Computed values

1. CdSnO2 in P4mm: HSE06@PBE calculated direct band gap 1.627 eV
2. zirconium titanate (ZrTiO4) in P21, -3% axial strain in the [010] direction: LDA calculated direct band gap 2.618 eV; vs observed: unstrained ZrTiO4 (alloy, Pbcn): band gap 3.65 eV (diffuse reflectance at room temperature)
3. vacancy-ordered double perovskite Cs2PdI6, lattice fixed to that of Rb2PdI6: B3LYP calculated direct band gap 0.869 eV
4. zirconium oxysulfide (ZrOS) in P-4m2, at 10 GPa: PBE0@PBE calculated direct band gap 4.340 eV
5. Cd2ZnS2Se in I-4m2, under biaxial strain of +1% in the (001) plane, other dimensions fixed: PBE0@PBE calculated direct band gap 2.671 eV
6. HZO (HfZrO4) in P-4m2: rev-vdW-DF2 calculated direct band gap 4.348 eV
7. Sr3Zr2SnO9 in P4/mmm, on the lattice of Sr3Ti2SnO9: r2SCAN calculated direct band gap 4.360 eV
8. GeF2 in Pnma: PBE+D3(BJ) calculated direct band gap 4.370 eV
9. BiSbTe3 in R3m, +3% shear strain between [11-20] and [1-100]: HSE03 calculated direct band gap 0.209 eV
10. SnSiO4 in Cmmm, -1.5% biaxial strain in the (001) plane: HSE06@PBE calculated direct band gap 3.921 eV
11. barium zirconium silicate (BaZrSi3O9) in P-6c2, -4.5% biaxial strain parallel to (0001): HSE06 calculated direct band gap 6.755 eV
12. yttrium niobate (YNbO4) in Cmmm: LDA calculated direct band gap 2.392 eV; vs observed: YNbO4 (C2/c): optical gap 4.3 eV (luminescence excitation spectrum)